Computed values

At the LAK level, Ru3Ga in I4/mmm shows a D(E) averaged from about 0.2 eV below to about 0.2 eV above EF of 1.067 states/eV per atom and an average Fermi velocity of 3.819 10⁵ m/s.
According to r2SCAN meta-GGA, ZrNbWPd in Immm, No. 71 (uniaxial [010] strain of -1%) (remark: without LO-TO splitting) has a highest phonon wavenumber at q = 0 (without LO–TO splitting) of 249 1/cm.
According to PET-OMat-S (machine-learned potential), TaVMn in Imma (remark: without LO-TO splitting) has a highest phonon wavenumber at q = 0 (without LO–TO splitting) of 394 1/cm.
According to HSE06 hybrid DFT, SrTiSi2O7 in Cmcm, No. 63 (+1.5% [001] uniaxial strain, lateral dimensions fixed) has a theoretical Eg of 5.79 eV.
At the HSE06 hybrid DFT level, CdMg2S2Se in R3m, No. 160 (under 4 GPa) shows a theoretical Eg of 2.71 eV.
Experimentally, GaAl2N3 (alloy, P63mc) has a band gap of 4.87 eV (film, optical transmittance and reflectance). At the vdW-DF-C09 level, GaAl2N3 in I-4m2, No. 119 (uniaxial [100] strain of +0.8%) shows a theoretical minimum direct band gap of 3.279 eV.
According to DFT (PBEsol), Co2NiAl3 in C2/m, No. 12 has a volume of 11.8 Å^3/atom.
At the HSE06 hybrid DFT level, MnNiO2 in Cmmm (at 4 GPa) shows a volume of 9.9 Å^3/atom.
At the mBEEF level, Y2O2ClI in P4mm, No. 99 shows an effective mass of electrons of 2.08 m₀.
At the DFT (PBEsol) level, Hg4SSe2Te in P2/m, No. 10 (remark: without LO-TO splitting) shows a highest phonon wavenumber at q = 0 (without LO–TO splitting) of 176 1/cm.
According to DFT (PBEsol), PdAg4Sn in C2/m, No. 12 has a wavenumber of the lowest-lying optical phonon at the Brillouin zone centre (negative if imaginary) of 75.76 1/cm.
At the r2SCAN meta-GGA level, SrAg2Ge2 in I4/mmm (on the lattice of SrNi2Ge2) shows a phonon resistivity ρph perpendicular to c at room temperature of 7.876 μΩ cm, a phonon-limited resistivity along the c axis at room temperature of 5.463 μΩ cm, an EPC constant λ of 0.194 and an electron MFP at room temperature of 21.99 nm.
At the r2SCAN meta-GGA level, MgHgZn2S4 in I-42m, No. 121 shows a volume of 21.8 Å^3/atom.
According to DD-RSH-CAM, Na2TeI6 in P-31m has a theoretical minimum direct band gap of 3.313 eV.
At the OFR2 level, Ca2TiGeO6 in Fm-3m, No. 225 shows a volume of 10.9 Å^3/atom.
According to SG4, Rb3CO3F in P6_3/m, No. 176 has an effective mass of electrons of 0.55 m₀.